mBEEF run on ZrTi2CuN (P4/mmm) finished: E_form = -0.8 eV/atom
DFT-HSE06 run on Ti2CB (P-3m1) (remark: doubtful: it includes the strain energy of another functional's geometry) finished: E_form = -0.7 eV/atom
r²SCAN+rVV10+SOC run on CSi9 (R3m) finished: E_form = 0.2 eV/atom
MS0 run on AlBaGaPo4 (I222) (remark: doubtful: it includes the strain energy of another functional's geometry) finished: E_form = -0.6 eV/atom
PET-MAD-S 1.6 (machine-learned potential) run on TiMoSi (Ima2) finished: E_form = -0.6 eV/atom
DFT-PBEsol run on Ba2O6PdZr (Fm-3m) finished: E_form = -2.5 eV/atom
vdW-DF-C09 run on Ag2BiTe4Y (P2/m) finished: E_form = -0.5 eV/atom
LAK run on ReSi (rhenium monosilicide) (P213) finished: E_form = -0.2 eV/atom; vs experimental value: formation enthalpy -52.7 kJ/mol (298 K)
DFT-HSE06 run on MgS3Sn2 (I4/mmm) finished: E_form = -0.7 eV/atom
DFT-HSE06 run on MgCd2Te3 (Pm) finished: E_form = -0.7 eV/atom
OFR2 run on AsNiZn (F-43m) finished: E_form = -0.3 eV/atom
WC run on GeTe4Zn2 (I-42m) finished: E_form = -0.2 eV/atom
DFT (LDA) run on TaAu3 (P-6m2) (remark: doubtful: it includes the strain energy of another functional's geometry) finished: E_form = 0.0 eV/atom
DFT-PBEsol run on F4Rb2Ta (Fmmm) finished: E_form = -2.1 eV/atom
RPA@r²SCAN run on PdCu (R-3m) finished: E_form = -0.1 eV/atom; vs experimental value: PdCu (Pm-3m): formation enthalpy -0.131 eV/atom
DFT-PBEsol run on AsBiCa2Mg (Cmc21) finished: E_form = -0.9 eV/atom
DFT-r2SCAN run on Cd2Pb4SeTe5 (P3m1) finished: E_form = -0.5 eV/atom
r²SCAN+SOC run on Br4H2KTl (I422) finished: E_form = -1.0 eV/atom
DFT-HSE06 run on Cd3S3SeTeZn2 (Cm) finished: E_form = -0.8 eV/atom
rVV10 run on GaIn3S2Te2 (Cm) finished: E_form = -0.4 eV/atom
PET-OMAD-S (machine-learned potential) run on ZnZr6Sn (P-6m2) finished: E_form = -0.3 eV/atom
DFT-HSE06 run on BiCuSr (P63/mmc) finished: E_form = -0.7 eV/atom
DFT-r2SCAN run on Ba3SnN (Pm-3m) finished: E_form = -0.7 eV/atom
DFT-PBEsol run on Ag2Br3Cl2Cs3 (I4/mmm) finished: E_form = -1.3 eV/atom
DFT (LDA) run on Au3InPd2 (P-6m2) finished: E_form = -0.1 eV/atom
DFT-r2SCAN run on BiK3MgO6Zn (C2) finished: E_form = -1.7 eV/atom
TPSS run on GaInSe3 (Cc) (remark: doubtful: it includes the strain energy of another functional's geometry) finished: E_form = -0.6 eV/atom
MACE-MPA-0 (machine-learned potential) run on LiAg2La3O6 (C2/m) finished: E_form = -2.5 eV/atom
rev-vdW-DF2 run on ordered Sn0.5Si0.5Pb (R3m) (remark: doubtful: it includes the strain energy of another functional's geometry) finished: E_form = 0.4 eV/atom
DFT-HSE06 run on AlZn3 (R-3m) finished: E_form = 0.0 eV/atom
DFT-PBEsol run on Al3As7Ga3In (R3m) finished: E_form = -0.3 eV/atom
DFT-PBEsol run on TiNb3C2N2 (I4/mmm) finished: E_form = -1.1 eV/atom